SnZrNi2 [Fm-3m, no. 225]
functional: r2SCAN+D3
cell length a: 6.232 angstrom
experiment: a = 6.27 Å (MnCu2Al type (Heusler), X-ray powder diffraction)

Ho2Ba3P4S16 [Pbcn, no. 60]
functional: PBEsol
E_f: -1.22 eV/atom

hexagonal Laves phase Fe2Sc [P6_3/mmc, no. 194]
functional: HSE06
local spin moment on Sc: 0.80 μ_B
local spin moment on Fe: 3.03 μ_B

rock salt CaTe, geometry from r2SCAN plus rVV10 nonlocal correlation
functional: QSGW
calculated band gap: 3.48 eV
experiment: optical gap 4.1 eV

KI [Fm-3m, no. 225]
functional: BEEF-vdW
vL: 2.62 km/s
S-wave velocity VS: 1.48 km/s
Debye temperature (ΘD): 132 K
experiment: longitudinal speed of sound 2.496 km/s (NaCl structure, polycrystal, derived from elastic constants and density, VRH average), transverse speed of sound 1.387 km/s (rock salt, single crystal, 298 K, Hill average of single-crystal constants, ultrasonic pulse), Debye temperature 130.8 K (NaCl structure, 0 K, from elastic constants, low-temperature limit)

CeIn3 [Pm-3m]
functional: HSE06
mean atomic volume: 26.4 Å³/atom
experiment: volume 25.80 Å³/atom (diffraction)

Sn3ZnCs2Se8 [P2_12_12_1, no. 19]
functional: PBEsol
E_f: -0.65 eV/atom

Re2P [Pnma, no. 62]
functional: r2SCANh
bulk modulus K: 331 GPa
experiment: bulk modulus 304 GPa (powder)

HfCs2F6 [P-3m1, no. 164]
functional: vdW-DF3-opt2
remark: without LO-TO splitting
highest optical phonon frequency at Γ: 577 1/cm

chalcopyrite AgGaS2 [I-42d]
functional: optB88-vdW
cell length a: 5.789 angstrom
lattice constant c: 10.510 angstrom
experiment: a = 5.755, c = 10.28 Å (chalcopyrite, 298 K)

W2YbLiO8 [P2/c, no. 13]
functional: r2SCANh
calculated min. direct gap: 3.18 eV

monoclinic B2S3
functional: vdW-DF2
cell length a: 4.164 angstrom
cell parameter along the b axis: 10.910 angstrom
lattice constant c: 18.973 angstrom
β angle: 96.71 degrees

C15 V2Ta
functional: BEEF-vdW
local spin moment on Ta: 0.00 μ_B
local spin moment on V: 0.00 μ_B

alpha-Sr3P2O8
functional: r2SCAN+D4
mean atomic volume: 12.7 Å³/atom
experiment: volume 12.69 Å³/atom (diffraction)

CdGdCsSe3 [Cmcm, no. 63]
functional: LDA
mean atomic volume: 29.4 Å³/atom
experiment: volume 31.48 Å³/atom (153 K, diffraction)

hexagonal perovskite Nb4Ba5O15
functional: vdW-DF-cx
cell length a: 5.780 angstrom
lattice constant c: 11.729 angstrom
experiment: a = 5.79, c = 11.75 Å (Ba5Ta4O15 type)